{"formula": "RuNiAl2", "sg": "P4/mmm", "case": "P = 6 GPa", "xc": "MACE-MPA-0 (machine-learned potential)", "volume [A^3/atom]": 12.5}
{"formula": "Pt3Pd2Ni3Si4", "sg": "Pm", "case": "+1.5% uniaxial strain along [001]", "xc": "MACE-MPA-0 (machine-learned potential)", "volume [A^3/atom]": 13.5}
{"formula": "Fe5Co3Pt2", "sg": "P4/mmm", "case": "-1% biaxial strain in the (001) plane", "xc": "MACE-MPA-0 (machine-learned potential)", "volume [A^3/atom]": 12.6}
{"formula": "AgLiTe", "sg": "Pnma", "xc": "PBEsol", "volume [A^3/atom]": 21.2}
{"formula": "Ni3Sb2PBr", "sg": "C2", "case": "+1.5% uniaxial strain along [100]", "xc": "PBEsol", "volume [A^3/atom]": 17.2}
{"formula": "Mo4SSe7", "sg": "Pm", "case": "+3% biaxial strain in the (001) plane", "xc": "PET-MAD-S 1.6+D3(BJ) (machine-learned potential)", "volume [A^3/atom]": 21.4}
{"formula": "cubic perovskite CaMoO3", "sg": "Pm-3m", "case": "P = 12 GPa", "xc": "r2SCAN", "volume [A^3/atom]": 11.5, "experiment": "CaMoO3 (Pnma) at ambient pressure: volume = 11.84 Å³/atom (diffraction)"}
{"formula": "NaBS2", "sg": "P21/c", "case": "+0.75% (001) biaxial strain", "xc": "PBEsol", "volume [A^3/atom]": 25.1, "experiment": "unstrained NaBS2 (R-3c): volume = 20.65 Å³/atom (diffraction)"}
{"formula": "GeSiN2O", "sg": "Cm", "xc": "CHGNet 0.3.0+D3(BJ) (machine-learned potential)", "volume [A^3/atom]": 12.6}
{"formula": "CaCNSb", "sg": "R3m", "xc": "PBEsol", "volume [A^3/atom]": 22.7}
{"formula": "gamma-In2Se3", "xc": "PBEsol", "volume [A^3/atom]": 28.7, "experiment": "volume = 28.22 Å³/atom (diffraction)"}
{"formula": "Sr2In2AlPb", "sg": "P3m1", "xc": "PET-MAD-S 1.6 (machine-learned potential)", "remark": "doubtful: it relaxed to a cell whose proportions differ from the given one's by over 8%", "volume [A^3/atom]": 31.0}
{"formula": "BC8 Si", "case": "+1.5% (001) biaxial strain", "xc": "PET-MAD-S 1.6 (machine-learned potential)", "volume [A^3/atom]": 18.8, "experiment": "unstrained Si (Ia-3): volume = 18.26 Å³/atom (diffraction)"}
{"formula": "Li2GeMoO6", "sg": "R-3", "xc": "r2SCAN", "volume [A^3/atom]": 9.5}
{"formula": "Ta3Nb4N7", "sg": "C2/m", "case": "at 6 GPa", "xc": "LDA", "volume [A^3/atom]": 10.2}
{"formula": "CuCl2", "sg": "P4/mmm", "xc": "PBE+D3(BJ)", "volume [A^3/atom]": 24.9, "experiment": "CuCl2 (C2/m): volume = 21.92 Å³/atom (diffraction)"}
{"formula": "HgSiNP", "sg": "P3m1", "case": "uniaxial [11-20] strain of +0.75%", "xc": "rSCAN", "volume [A^3/atom]": 17.3}
{"formula": "Na3IrNi2O6", "sg": "C2/m", "xc": "PBE+U", "volume [A^3/atom]": 10.9}
{"formula": "ordered Zr0.5Ti0.5I4", "sg": "C2", "case": "-1.5% (100) biaxial strain", "xc": "LDA", "volume [A^3/atom]": 34.4}
{"formula": "MnCoAs4", "sg": "P2/m", "case": "-1% (001) biaxial strain", "xc": "PBEsol", "volume [A^3/atom]": 14.8}
{"formula": "RuRh", "sg": "C2", "case": "-0.5% (010) biaxial strain", "xc": "PET-OMAD-S (machine-learned potential)", "volume [A^3/atom]": 13.3}
{"formula": "Mg3CTe", "sg": "Pm-3m", "xc": "PBEsol", "volume [A^3/atom]": 17.7}
{"formula": "ordered GaSe0.5S0.5", "sg": "P63mc", "case": "-1.5% (0001) biaxial strain", "xc": "r2SCAN+D3(BJ)", "volume [A^3/atom]": 22.4}
{"formula": "Zr2Ti2NbN5", "sg": "Immm", "xc": "MACE-MPA-0 (machine-learned potential)", "volume [A^3/atom]": 11.0}
{"formula": "CsRbSnCl6", "sg": "F-43m", "xc": "PET-OMat-S (machine-learned potential)", "volume [A^3/atom]": 33.2}
{"formula": "LaTaO4", "sg": "P2/c", "case": "uniaxial [001] strain of +0.5%", "xc": "PBEsol", "volume [A^3/atom]": 13.6, "experiment": "unstrained LaTaO4 (Cmc21): volume = 13.63 Å³/atom (diffraction)"}
{"formula": "GeSi2N4", "sg": "Pm", "case": "P = 15 GPa", "xc": "PBEsol", "volume [A^3/atom]": 10.5}
{"formula": "ZrSiN2O", "sg": "Cc", "xc": "SevenNet-l3i5 (machine-learned potential)", "volume [A^3/atom]": 15.7}
{"formula": "Sr2RhO2S2", "sg": "I4/mmm", "xc": "PBEsol", "volume [A^3/atom]": 17.1}
{"formula": "AuPbO2", "sg": "P63/mmc", "case": "uniaxial [0001] strain of +0.8%", "xc": "PBEsol", "volume [A^3/atom]": 18.2}
{"formula": "B2 PtAl", "sg": "Pm-3m", "xc": "PBEsol", "volume [A^3/atom]": 14.3}
{"formula": "Sr3Zr2NbO9", "sg": "P-3m1", "xc": "r2SCAN", "volume [A^3/atom]": 13.9}